First-principles data

* GeF2 (space group P212121), (001) surface: r2SCAN+rVV10 surface energy 0.3 J/m²
* As2Te3 (space group Pnma): r2SCAN+rVV10 bulk modulus 24 GPa [observed: As2Te3 (C2/m): bulk modulus 24 GPa (powder, high-pressure X-ray diffraction)]